## YNa3Cl6 [R-3]
HSE06 results
theoretical minimum direct band gap: 6.88 eV

## LuOCl [R-3m]
r2SCAN results
theoretical minimum direct band gap: 5.42 eV

## BiOF [Pnma]
HSE06 results
theoretical minimum direct band gap: 4.66 eV
theoretical E_gap with SO coupling: 4.19 eV
measured: BiOF (P4/nmm): band gap 3.6 eV (direct), band gap 3.64 eV (optical gap)

## CoSr2O3F [Fmm2]
r²SCAN+U results
theoretical minimum direct band gap: 1.00 eV

## Rb2OHCl [P21/m]
HSE06 results
theoretical minimum direct band gap: 5.34 eV

## K2AgP [Cmcm]
HSE06 results
theoretical minimum direct band gap: 1.95 eV

## SnO2 [P-31m]
r²SCANh results
theoretical minimum direct band gap: 2.51 eV
crystallographic density Dx: 7.11 g cm⁻³
measured: SnO2 (P42/mnm): band gap 3.5 eV (n-type electrode); SnO2 (cassiterite, P42/mnm): density 6.99 g/cm³ (gem-quality mineral)

## AgGaSiS4 [I-4]
HSEsol results
theoretical minimum direct band gap: 3.87 eV
crystallographic density Dx: 3.80 g cm⁻³
signed distance to the hull of all other phases (positive above): 10 meV atom⁻¹

## LaNaK2As2 [Ibam]
HSE06 results
theoretical minimum direct band gap: 1.66 eV

## MoSrBa2O6 [I4/m]
HSE06 results
theoretical minimum direct band gap: 3.68 eV

## SnLa2S5 [Pbam]
HSE06 results
theoretical minimum direct band gap: 0.75 eV

## BaMgF4 [Cmcm]
HSE06 results
theoretical minimum direct band gap: 9.41 eV
measured: BaMgF4 (Cmc21): optical gap 9.5 eV (absorption onset from transmission and excitation spectra)

## PdRb2C2 [P-3m1]
HSE06 results
theoretical minimum direct band gap: 2.42 eV
measured: smallest direct gap 2.77 eV (powder, diffuse reflectance)

## CdNa2O2 [C2/c]
HSE06 results
theoretical minimum direct band gap: 2.35 eV
crystallographic density Dx: 4.20 g cm⁻³
signed distance to the hull of all other phases (positive above): 0 meV atom⁻¹

## NbReO4Br4 [C2]
r²SCAN+rVV10 results
theoretical minimum direct band gap: 0.80 eV

## Sn2MgF6 [Pmn21]
HSE06 results
theoretical minimum direct band gap: 5.39 eV